We ran PET-OMat-S (machine-learned potential) on ZrMnCoGe [F$\bar{4}$3m] and found that its bulk modulus is 186 GPa.
When ordered AgBr$_{0.2}$I$_{0.8}$ [I4/mmm] is calculated with DFT (r2SCAN) (remark: without LO-TO splitting), the top optical phonon is 120 cm-1.
We ran DFT (PBEsol) on ZrPd [P4/nmm] and found that its volume is 18.1 Å³/atom.
We ran DFT (r2SCAN) on ScPtCuZn [F$\bar{4}$3m] and found that its energy of formation is -0.67 eV/atom.
We ran DFT (r2SCAN) on HgGa$_{2}$S$_{2}$Se$_{2}$ [C2] (external pressure of 1 GPa) and found that its volume is 23.9 Å³/atom.
When KBaSeCl [P4/mmm] is calculated with rMS-RPBEl (remark: doubtful), the hole mass (harmonic mean over directions) is 0.599 m_e.
When InGa2AlSb4 [R3m] is calculated with MS2 (remark: doubtful: it includes the strain energy of another functional's geometry), the energy of formation is -0.12 eV/atom.
When W$_{2}$Si [I4/mcm] is calculated with PET-MAD-S 1.6 (machine-learned potential), the volume is 14.4 Å³/atom.
When TaNbMo [Imma] is calculated with DFT (r2SCAN), the electron-phonon coupling constant λ is 0.315 and the electrons' mean free path at 300 K is 9.455 nm.
When Al7PAs5Sb [R3m] is calculated with DFT (r2SCAN), the lowest optical phonon at the zone centre (negative if imaginary) is 39.54 cm⁻¹, the mean lattice thermal conductivity at 300 K is 41.81 W/(m K), the lattice thermal conductivity across the c axis at 300 K is 50.57 W/(m K), the lattice thermal conductivity along the c axis at 300 K is 24.29 W/(m K) and the mean lattice thermal conductivity at 300 K with a single isotope of each element is 42.08 W/(m K).
When Ru2WNbTa2 [Cmmm] (under 5 GPa pressure) is calculated with MACE-MPA-0 (machine-learned potential), the lowest optical phonon at the zone centre (negative if imaginary) is 97.32 cm⁻¹.
We ran optPBE-vdW on NbVAu$_{2}$ [P4/mmm] and found that its volume is 16.8 Å³/atom.
We ran DFT (r2SCAN) on ScGaZnO$_{4}$ [R3m] (-0.75% biaxial strain parallel to (0001)) and found that its energy relative to the unstrained cell is 1.272 meV/atom and its mean in-plane stress, positive in tension is -2.446 GPa.
We ran DFT (r2SCAN) on Ga$_{2}$SSe$_{2}$ [Cm] and found that its volume is 24.1 Å³/atom.
We ran optB86b-vdW on Ti2PdAg [Fm-3m] (on the lattice of Sc2PdAg) and found that its net moment is 0.51 μB/atom.
We ran TASK on YScIn$_{2}$N$_{4}$ [P4mm] and found that its mean electron mass is 0.38 m_e.
When Mg$_{2}$Zr$_{3}$Cu [P4/mmm] is calculated with MACE-MPA-0 (machine-learned potential) (remark: doubtful: the cell is unstable against strain in DFT), the bulk modulus is 66 GPa.
We ran HSEsol+SOC on Ta$_{2}$AuZn [Cmm2] and found that its density of states within about 0.2 eV of the Fermi level is 0.492 states/eV per atom and its mean Fermi velocity is 5.298 10⁵ m/s.
When HfTiPt$_{2}$W$_{2}$ [Imm2] is calculated with DFT (PBEsol), the volume is 16.9 Å³/atom.
When MoCo2 [Immm] is calculated with DFT (PBEsol), the net moment is 0.31 μB/atom.
When Fe$_{7}$Al$_{2}$ [P$\bar{3}$m1] is calculated with PET-OMat-S (machine-learned potential), the lowest optical phonon at the zone centre (negative if imaginary) is 132.4 cm⁻¹.
When HfPtSi [F$\bar{4}$3m] (-1% strain applied along the [001] axis) is calculated with PBEsol on HSE06 bands+SOC, the electron mobility at 300 K (mean over directions) is 56.29 cm²/(V s), the electron mobility at 300 K (along the stress) is 48.78 cm²/(V s), the electron mobility at 300 K (across the stress, on average) is 60.04 cm²/(V s), the hole mobility at 300 K (mean over directions) is 141.1 cm²/(V s), the hole mobility at 300 K (along the stress) is 149.2 cm²/(V s) and the hole mobility at 300 K (across the stress, on average) is 137.1 cm²/(V s).
We ran DFT (PBEsol) on Li$_{2}$O [P4$_{2}$/mnm] (-1.2% biaxial strain parallel to (110)) and found that its lowest optical phonon at the zone centre (negative if imaginary) is 142.0 cm⁻¹, its mean electronic relative permittivity is 3.067 and its long-wavelength refractive index (mean over directions) is 1.751. In experiments on unstrained Li2O (Fm-3m), the electronic permittivity is 2.68 (infrared reflectivity) and the refractive index is 1.644 (at 589.3 nm, 293 K).
We ran PBEsol+D3(BJ)+U on CuAgCdSnS$_{4}$ [I$\bar{4}$] and found that its hole mass (harmonic mean over directions) is 0.212 m_e.
We ran hybrid DFT (HSE06) on ramsdellite TiO2 [Pnma] (at 5 GPa) and found that its longest distance from Ti to its first shell of neighbours is 2.069 Å and its change in volume is -5.203 %.
We ran PBEsol+D3(BJ) on Ba2MgO3 [P-3m1] and found that its volume is 16.4 Å³/atom.
When AgCuBi$_{2}$S$_{2}$Te$_{2}$ [C2] is calculated with optPBE-vdW, the energy of formation is -0.15 eV/atom.
When CaGe$_{2}$O$_{5}$ [P$\bar{1}$] is calculated with SevenNet-l3i5+D3(BJ) (machine-learned potential), the volume is 11.5 Å³/atom. When it is measured, the volume is 11.35 Å³/atom (diffraction).
We ran hybrid DFT (HSE06) on MnZnO$_{2}$ [P$\bar{4}$m2] (remark: doubtful) and found that its calculated band gap is 0.82 eV.
When TiFeCuIn [F$\bar{4}$3m] is calculated with DFT (PBEsol) (remark: not the ground state), the density of states within about 0.2 eV of the Fermi level is 0.712 states/eV per atom, the mean Fermi velocity is 2.988 10⁵ m/s, the spin polarisation near the Fermi level is 4.13 %, the shear modulus (Hill average) is 47.86 GPa, the Young's modulus (Hill average) is 128.8 GPa and the elastic constant C11 is 168.8 GPa.
We ran MACE-MPA-0 (machine-learned potential) on Cs4Cd2Se3S [Cm] and found that its bulk modulus is 16 GPa.
We ran DFT (r2SCAN) on Zn$_{2}$SnGeAs$_{4}$ [I$\bar{4}$] (remark: without LO-TO splitting) and found that its top optical phonon is 257 cm-1.